{"compound": "monoclinic FeCrSi₂", "space_group": "P2₁", "method": "PBEsol", "density of states within about 0.2 eV of the Fermi energy [states/eV per atom]": 0.919, "spin polarization P close to the Fermi level [%]": 4.62, "maximum local spin moment [Bohr magnetons]": 0.403}
{"compound": "monoclinic Pd₃Pt₃SiGe₂", "space_group": "Pm", "method": "PBEsol", "average distance from Ge to its 9 nearest neighbors [Å]": 2.602, "average distance from Si to its 9 nearest neighbors [Å]": 2.544}
{"compound": "C54 TiSi₂", "space_group": "Fddd", "method": "PBE", "cell length a [Å]": 4.802, "cell parameter along the b axis [Å]": 8.262, "lattice parameter c [Å]": 8.567, "density [g/cc]": 4.066, "average nearest-neighbor distance ⟨dNN⟩ [Å]": 2.542, "shortest nearest-neighbor distance [Å]": 2.534, "measured": "a = 4.8, b = 8.268, c = 8.552 Å (diffraction, on the paper's own axes), density 4.07 g/cm³"}
{"compound": "monoclinic NbWS₄", "space_group": "Cm", "system": "freestanding sheet, 1L nanosheet", "method": "PBE+D3(BJ)", "cleavage energy Ecl [J m-2]": 0.59}